First-principles data

Calculations on Sc12Ni6In (space group Im-3, no. 204) with r2SCAN meta-GGA (remark: the magnetic order is undecided) yield a total magnetic moment per atom of 0.12 μ_B/atom. With r2SCAN meta-GGA, we obtain for a (10-1) slab of CaBiTaO5 (space group P2_1/c, no. 14) a surface energy per unit area of 0.82 J m⁻². Calculations on Ca4Au3Sb (space group Im-3m, no. 229) with r²SCAN+rVV10 yield a modulus of rigidity of 32 GPa and an elastic modulus of 81 GPa. Calculations on Bi5Ga2O12 (space group C2/m, no. 12) with r2SCAN meta-GGA yield a modulus of rigidity of 39 GPa and an elastic modulus of 105 GPa. When SrWO4 (I41/a) is measured, the thermal conductivity is 2.948 W/(m K) (along c, 303.15 K, laser flash diffusivity with DSC specific heat). Calculations on scheelite SrWO4 (space group I41/a) (temperature: 300) with HSE06 hybrid DFT yield a lattice thermal conductivity along the c axis at 300 K (BTE, HSE06) of 2.50 W/m·K. With r2SCAN meta-GGA, we obtain for ZrFe3Ge2 (space group Pmmn, no. 59) (wavelength: 633, thickness: 10) a minimum plasma frequency over polarization directions of 1.68 eV, a second-largest principal plasma energy ħω_p as a fraction of the largest of 0.61, a R at 633 nm of 53 %, a −Re(ε)/Im(ε) at a wavelength of 633 nm of 0.00, a CIELAB lightness of 77 and a red–green coordinate a* of 1. Calculations on MnSbO4 (space group P21/c) with r2SCAN meta-GGA yield a modulus of rigidity of 92 GPa and an elastic modulus of 240 GPa. With r²SCAN+rVV10, we obtain for the (01-12) surface of La2SeS2 (space group P-3m1) a surface energy per unit area of 0.71 J m⁻². With HSE06 hybrid DFT, we obtain for Al2SnO4F2 (space group Pnma, no. 62) (temperature: 300) a largest eigenvalue of the κ_l tensor at 300 K (HSE06 + BTE) of 9.16 W/m·K, an isotopically pure mean κ_L at 300 K (HSE06, BTE) of 8.78 W/m·K, a four-phonon scattering fraction for heat-carrying phonons at 300 K (BTE, HSE06) of 2.7 %, a mean free path above which phonons carry half of the heat at 300 K (Boltzmann transport, HSE06) of 46.1 nm, an a-axis lattice thermal conductivity at 300 K (BTE, HSE06) of 8.44 W/m·K and a κ_L along b at 300 K (BTE, HSE06) of 9.16 W/m·K. With r²SCAN, for one domain at 0 K, we obtain for Sr3MoO6 (space group Cmc21) a magnitude of the longitudinal piezoelectric coefficient d_33 along c of 7.4 pC/N. Calculations on Sr5Rh6O18 (space group Im-3) with r2SCAN meta-GGA yield a total magnetic moment per atom of 0.00 μ_B/atom. Calculations on Zn2InGaO5 (space group P63/mmc) with phonons at Γ and the response to a field (r²SCAN) yield a static dielectric constant used in AMSET of 10.3 and an effective energy of the polar optical phonons of 65 meV. With r2SCAN meta-GGA, we obtain for orthorhombic lanthanum gallate (space group Pnma, no. 62) a κ_L along a at 300 K (BTE, r2SCAN) of 5.45 W/m·K, a b-axis κ_l at T = 300 K obtained by solving the BTE with the r²SCAN functional of 4.97 W/m·K, a κ_L along c at 300 K (r2SCAN-BTE) of 3.87 W/m·K, a phonon mean free path at 50% cumulative lattice thermal conductivity at 300 K (BTE, r2SCAN) of 28.3 nm, an isotopically pure average lattice thermal conductivity at 300 K (r2SCAN, BTE) of 4.78 W/m·K and a four-phonon (4ph) share of scattering among the phonons responsible for heat transport at 300 K from the Peierls–Boltzmann equation in r2SCAN of 8.6 %. With r2SCAN meta-GGA, we obtain for SrCa2Zn4 (space group Immm, no. 71) an atomic volume of 25.8 Å³ per atom. With HSE06 hybrid DFT, we obtain for Ba3P14 (space group P21/c) a computed minimum direct band gap of 2.56 eV. Calculations on CsLiF2 (space group C2/c, no. 15) with r²SCAN+rVV10 yield a total magnetic moment per atom of 0.00 μ_B/atom. Calculations on Cu8Ge (space group I4/mmm, no. 139) with r²SCAN, quasi-harmonic to first order yield an α_V/3 at 300 K (r2SCAN) of 16.5 ×10⁻⁶ K⁻¹, a r²SCAN mean coefficient of linear thermal expansion (CLTE) between 300 and 1000 K of 17.2 ×10⁻⁶ K⁻¹, a mode-averaged Grüneisen parameter at 300 K calculated with the r²SCAN functional of 2.24 and an α_V B_T (300 K, r²SCAN) of 7.46 MPa/K. Calculations on wurtz-kesterite Ag2ZnSiS4 with TASK yield a computed E_g,dir^TASK − E_g,fund^TASK of 0.11 eV. With r²SCAN, with independent particles, we obtain for CrPt6Al (space group P4/mmm, no. 123) a 248 nm k value of the film of 2.30 and a thin-film refractive index (n) at λ = 248 nm of 1.42. In the lab, Cu3TaSe4 (P-43m) shows an optical gap of 2.35 eV (at an unstated temperature, by optical absorption). With DD-r²SCANH with spin-orbit coupling, we obtain for Cu3TaSe4 (copper tantalum selenide) (space group I-42m, no. 121) a computed VBM–CBM gap of 0.98 eV. With r²SCAN with the gap of HSE06, with independent particles, we obtain for Ca2Nb2O7 (space group Fd-3m) a largest principal static electronic refractive index n(0) of 2.15 and a WDD single-effective-oscillator energy E_o of 7.5 eV. Calculations on CsZnCl3 (space group C2/m, no. 12) with r²SCAN+rVV10 yield a ρ of 3.39 g/cm^3, an energy above the convex hull of competing phases of 12 meV atom⁻¹ and a cohesive energy of the solid of 3.11 eV per atom. Calculations on Cs2SnBr6 (cesium hexabromostannate) (space group Fm-3m, no. 225) with phonons at Γ and the response to a field (r²SCAN) yield a static dielectric constant used in AMSET of 5.9 and an effective energy of the polar optical phonons of 12 meV. With r²SCAN+rVV10, we obtain for La3YO (space group Pm-3m, no. 221) a compression modulus of 55 GPa. With anisotropic Eliashberg theory in r²SCAN, we obtain for Nd5AsS5 (space group C2/m, no. 12) an anisotropic Eliashberg T_c (r2SCAN, with any spin-orbit correction) of 0.0 K. With r²SCAN+rVV10, we obtain for MgHgTeSe (space group R3m, no. 160) an atomic volume of 30.5 Å³ per atom. With r2SCAN meta-GGA, we obtain for LaMg12 (space group I4/mmm, no. 139) a ρ of 2.27 g/cm^3, an energy above the convex hull of competing phases of -2 meV atom⁻¹, a cohesive energy of the solid of 1.95 eV per atom and a DOS at E_F of 0.37 per eV per atom. With r2SCAN meta-GGA, we obtain for a (101) slab of Sc5Se5S (space group C2/m, no. 12) a surface energy per unit area of 0.54 J m⁻². With HSE06 with spin-orbit coupling, we obtain for AgMg2GaTe4 (space group I-42m, no. 121) a difference between the direct and fundamental band gaps (HSE06+SOC) of 0.00 eV and a HSE06 band gap reduction due to spin-orbit coupling of 0.24 eV. Calculations on Cu2HgSnTe2Se2 (space group C2, no. 5) (temperature: 300) with Boltzmann equation in the hybrid HSE06 yield a HSE06-BTE average phonon linewidth normalized by frequency at 300 K of 3.68 % and an off-diagonal share of the lattice thermal conductivity at 300 K in an HSE06 BTE calculation of 3.56 %. With r2SCAN meta-GGA, we obtain for Mg3Fe3(PO4)4 (space group P1, no. 1) a largest atom-resolved magnetic moment of 3.31 μ_B, a saturation magnetization of 0.00 T and an energy by which FM order is favored over the best competing order of -3 meV per magnetic atom. Calculations on Mg4HgS5 (space group Cmc2_1, no. 36) with HSE06 hybrid DFT yield a computed minimum direct band gap of 3.33 eV, a computed band gap with SOC of 3.31 eV, a ρ of 3.26 g/cm^3 and an energy above the convex hull of competing phases of 13 meV atom⁻¹.